DFT results

KVO2 (space group Pbca)
functional: r2SCAN+U
theoretical density: 3.18 g/cm³
E_hull (compound itself excluded from the hull): 85 meV atom⁻¹

Mn3Al2Si3O12 (space group Ia-3d)
functional: r2SCAN+U
formation energy from the elements: -2.90 eV atom⁻¹
measured: formation enthalpy -5695 kJ/mol, or -2.951 eV/atom (polycrystal)

B₂O₃ (space group C2/c)
functional: DFT-HSE06
theoretical minimum direct band gap: 7.66 eV

Ge₂Si₇Cl (space group R3̄m)
functional: r2SCAN+rVV10
formation energy from the elements: -0.16 eV atom⁻¹

Ra2LaPaO6 (space group Fm-3m)
functional: DFT-HSE06
theoretical E_g: 4.89 eV

TiNaCl₃ (space group Fddd)
functional: r2SCAN+U+rVV10
theoretical density: 2.48 g/cm³
E_hull (compound itself excluded from the hull): 20 meV atom⁻¹

CrLaOS (space group P4/nmm)
functional: DFT-r2SCAN
formation energy from the elements: -2.32 eV atom⁻¹

AlCsI₄ (space group P2₁/c)
functional: HSEsol
formation energy from the elements: -1.16 eV atom⁻¹

AuBa (space group Fm3̄m)
functional: DFT-r2SCAN
atomic volume: 36.8 A^3/atom
measured: AuBa (Pnma): volume 32.83 Å³/atom (diffraction)

Mg2GeTeBr4 (space group R-3m)
functional: r2SCAN+rVV10
magnetic moment: 0.00 μB/atom

Ca4U2O9 (space group Cc)
functional: DFT-r2SCAN
largest site-resolved magnetic moment: 0.88 μ_B
saturation magnetic polarisation J_s: 0.00 T
E(lowest non-FM order) − E(FM): -3 meV per magnetic atom

Fe₅VSi₂ (space group P4/mmm)
functional: DFT-r2SCAN
formation energy from the elements: -0.27 eV atom⁻¹

Al₄RhNdSi₂ (space group P4/mmm)
functional: DFT-PBE
atomic volume: 18.1 A^3/atom

B3C2N3 (space group R3m)
functional: DFT-PBE
magnetic moment: 0.00 μB/atom

CeOF₂ (space group P2₁/c), nonmagnetic calculation
functional: DFT-r2SCAN
bulk elastic modulus: 134 GPa

TiP2 (space group Pnma)
functional: DFT-r2SCAN
atomic volume: 14.2 A^3/atom

BiPrBa₄Se₄ (space group I4/mmm)
functional: DFT-PBE
remark: 4f moments left out
magnetic moment: 0.00 μB/atom

U₅N₄F (space group I4/m), nonmagnetic calculation
functional: DFT-r2SCAN
formation energy from the elements: -1.35 eV atom⁻¹

LaCu(CN2)S (space group Cmcm)
functional: HSEsol
formation energy from the elements: -0.84 eV atom⁻¹

Ni₅Si₃ (space group Pbam)
functional: DFT-PBE
formation energy from the elements: -0.48 eV atom⁻¹

Rh₅Mg₄Gd (space group P4/m)
functional: DFT-r2SCAN
magnetic moment: 0.71 μB/atom

U₂Ba₄Sb₃S₃ (space group P6̄m2)
functional: DFT-r2SCAN
atomic volume: 34.5 A^3/atom

SnO (space group Pbcm)
functional: DFT-PBE
magnetic moment: 0.00 μB/atom

RhNaGeO₄ (space group Pnma)
functional: DFT-r2SCAN
magnetic moment: 0.00 μB/atom